r2SCAN+D3(BJ)-ATM+SOC gives Ga3AuLa3Ge2(10-10) (P-62m) (12.6 Å film) (remark: doubtful: it includes the strain energy of another functional's geometry) a surface energy of 0.9 J/m2. DFT (LDA) predicts that InSc2N(10-10) (P6_3/mmc) (8.4 Å film) has a density of states within about 0.2 eV of the Fermi level of 0.867 states/eV per atom. rVV10 gives the point defect v(Hf)^0 (site 2 of 2) in ordered Hf0.8Zr0.2Se2 (C2/m) (45-atom cell, from the pure elements) (remark: doubtful: the cell, or its vacuum, may be too small for this result) a formation energy of 6.1 eV. DFT (LDA) predicts that the point defect Tl(Cd) in chalcopyrite CdSiAs2 (25% Tl) has a theoretical widest gap near the Fermi level of 0.222 eV and a theoretical gap between filled and empty levels of 0.000 eV. As measured, undoped CdSiAs2 (chalcopyrite, I-42d) has a band gap of 1.6 eV (298 K). DFT (PBEsol) gives a neutral Ti vacancy (site 2 of 3) in H2Ti6O13 (C2/m) (42-atom cell, from the pure elements) a formation energy of 15.0 eV. DFT (LDA) gives Bi3ScSe6 (P2_1/m) a hole mass (harmonic mean over directions) of 0.833 m_e. DFT (PBEsol) gives Sc5Sb3PSe (Cm) a density of states within about 0.4 eV of the Fermi level of 0.301 states/eV per atom and an energy of mixing from Sc5Sb4Se and Sc5P4Se in the I4/m structure of 30.38 meV/atom. EAM (force field) gives Al5CuTi (Cm) a volume of 16 Å³/atom. DFT (LDA) gives the point defect Ni(Pt) in ZnAgAuPt (P4mm) (1 in 8) a density of states within about 0.4 eV of the Fermi level of 0.308 states/eV per atom. r2SCAN+D4 predicts that the point defect v(Th)^0 in ThBaP2O8 (C2/c) (48-atom cell, from the pure elements) has a formation energy of 20.1 eV. DFT (r2SCAN) predicts that the point defect v(Rh)^0 in RhLa2Ge (Amm2) (24-atom cell, from the pure elements) has a formation energy of 1.3 eV. hybrid DFT (HSE06) predicts that the point defect v(Hf)^0 (site 2 of 3) in ZnHf5 (P4/mmm) (24-atom cell, Zn-rich) (remark: doubtful: it includes the strain energy of another functional's geometry) has a formation energy of 2.2 eV. r2SCAN+SOC predicts that Pd5RuGeSi2 (Amm2) (remark: doubtful: it includes the strain energy of another functional's geometry) has a formation energy of -0.5 eV/atom. r2SCAN+D3(BJ)-ATM gives ordered GaP0.25As0.75 (P3m1) a theoretical widest gap near the Fermi level of 0.959 eV and a theoretical gap between filled and empty levels of 0.959 eV. When GaP0.25As0.75 (alloy, F-43m) is measured, the band gap is 1.72 eV (film, photoluminescence). MACE-MPA-0 (machine-learned potential) predicts that Mg3ScNi4 (P4/mmm) has a lowest optical phonon at the zone centre (negative if imaginary) of 84.07 cm⁻¹. RS-DDH predicts that the point defect I(Se) (site 3 of 3) in Tl2SiSe3 (P-1) (5.56% I) (remark: doubtful) has a theoretical widest gap near the Fermi level of 1.247 eV. Measurements on undoped Tl2SiSe3 (phase not stated) find a band gap of 2.1 eV. SevenNet-l3i5 (machine-learned potential) gives the point defect Pb(Al) (site 1 of 2) in D022 Al3Ta (I4/mmm) (1 in 27) a substitution energy of 1.8 eV. r2SCAN+D3(BJ)-ATM predicts that the point defect Sc(Cu) in InCuTe2 (I-42d) (1 in 8) (remark: doubtful: the moment doesn't fit the electron count, so bands are partly filled on this k-mesh) has a theoretical widest gap near the Fermi level of 0.415 eV and a theoretical gap between filled and empty levels of 0.000 eV. In experiments on undoped InCuTe2 (I-42d), the band gap is 0.95 eV. DFT (PBEsol) predicts that a neutral H interstitial in HfMoAs (P31m) (27-atom cell) has a density of states within about 0.4 eV of the Fermi level of 0.351 states/eV per atom. DFT (r2SCAN) gives Si substituting for Al in AlTaC2 (P3m1) (1 in 9) a density of states within about 0.4 eV of the Fermi level of 0.079 states/eV per atom. DFT (PBEsol) gives VNbRbCsN4 (F-43m) (remark: doubtful: the cell and its end members may not have kept one structure) an energy of mixing from CsRbV2N4 and CsRbNb2N4 in the F-43m structure of 6.414 meV/atom. hybrid DFT (HSE06) gives the (101) surface of Ag3Te2 (P-421m) (8.3 Å film) a work function of 5.6 eV. PBEsol+DMFT gives AlTi3N (R-3m) a largest lasting moment of a d shell in the paramagnet of 0.207 μB, a largest instantaneous moment of a d shell of 1.608 μB and a mass enhancement of the quasiparticles of 1.253. DFT (PBEsol) predicts that the point defect O(N) (site 2 of 8) in ZnMg3Si4N8 (P1) (6.25% O) has a net spin moment of the cell of 0.924 μB and a largest spin moment on one atom of 0.187 μB.